Task: estimate the r2SCAN meta-GGA result for the (110) NiCo₄Fe₅ surface (P4/mmm, #123) (film thickness 4.0 Å).
Answer: computed band gap 0.0 eV

Q: What does SevenNet-0+D3(BJ) (machine-learned potential) give for a nanosheet of orthorhombic diantimony triselenide (1L nanosheet)?
A: The cleavage energy Ecl is 0.5 J/m2.

Task: estimate the DFT (PBEsol) result for a neutral Te-on-Se antisite (Te_Se) in Zn₂SeTe (R3m, #160) (periodic cell with 28 atoms).
Answer: computed largest spacing between adjacent energy levels near the Fermi level 0.665 eV and computed HOMO-LUMO energy gap ΔEHL 0.665 eV
As measured, undoped ZnSe0.5Te0.5 (alloy, F-43m) has a band gap of 2.12 eV.

Task: estimate the MACE-MPA-0 (machine-learned potential) result for magnesium metasilicate (R3c, #161).
Answer: Voigt–Reuss–Hill shear modulus 133.8 GPa, modulus of elasticity (Hill average) 332.8 GPa, elastic stiffness c11 447.0 GPa, elastic stiffness c12 151.6 GPa, elastic stiffness c13 99.82 GPa and elastic stiffness c33 367.6 GPa
Experiment gives MgSiO3 (bridgmanite, Pnma) a shear modulus of 184.2 GPa. Experiment gives MgSiO3 (phase not stated) a Young's modulus of 90 GPa (ceramic).

Q: What does DFT (PBEsol) give for the (110) K₃Cs surface (P4/mmm, #123) (film thickness 7.6 Å)?
A: The workfunction is 2.2 eV.

Q: What does r2SCAN meta-GGA give for a neutral Ge vacancy (V_Ge) (site 1 of 2) in 4H-germanium (P6₃/mmc, #194) (periodic cell with 32 atoms)?
A: The mean radial displacement of the defect's first coordination shell (positive outward) is -0.158 Å and the maximum host-atom displacement is 0.353 Å.

Q: What does DFT-LDA give for a nanosheet of 1T'-molybdenum(IV) telluride (2-layer-thick film)?
A: The electronic density of states near the Fermi level (within about 0.2 eV) is 0.325 states/eV per atom.

Task: estimate the DFT (PBEsol) result for MoWN₂ (Pmn2₁, #31).
Answer: ΔEf -0.5 eV/atom

Q: What does DFT (PBEsol) give for the (001) Cu₂Co surface (I4/mmm, #139) (film thickness 22.0 Å)?
A: The workfunction is 4.7 eV.

Q: What does RPBE give for B1 aluminium nitride?
A: The bulk modulus K is 243 GPa.
Measurements on AlN (Fm-3m) find a bulk modulus of 295 GPa (powder, diamond anvil cell equation of state).

Q: What does DFT (PBEsol) give for B incorporated on the C sublattice (B_C) (site 2 of 3) in Ti₃NbC₄ (Pmmm, #47) (6.25% B substitution)?
A: The electronic density of states near the Fermi level (within about 0.4 eV) is 0.246 states/eV per atom.

Task: estimate the DFT-LDA result for the (101̄0) barium zinc oxide surface (P3₁21, #152) (film thickness 17.0 Å) (remark: doubtful: it includes the strain energy of another functional's geometry).
Answer: specific surface energy 1.0 J/m2

Q: What does DFT-LDA give for a nanosheet of MoSeTe (R3m, #160) (3-layer-thick film) (remark: doubtful: the gap is so narrow that the bands may be crossed or inverted)?
A: The computed band gap is 0.1 eV.

Task: estimate the DFT (PBE) result for the (112̄0) ZrHf surface (P6̄m2, #187) (film thickness 9.5 Å) (remark: doubtful: it includes the strain energy of another functional's geometry).
Answer: specific surface energy 1.9 J/m2

Task: estimate the PW91 result for the (101) CuAl2-type In₂Ag surface (film thickness 10.8 Å).
Answer: workfunction 4.1 eV

Task: estimate the r2SCAN meta-GGA result for KAg3Se2 (C2/m).
Answer: mean atomic volume 24 A^3/atom
In the lab, it shows a volume of 23.98 Å³/atom (diffraction).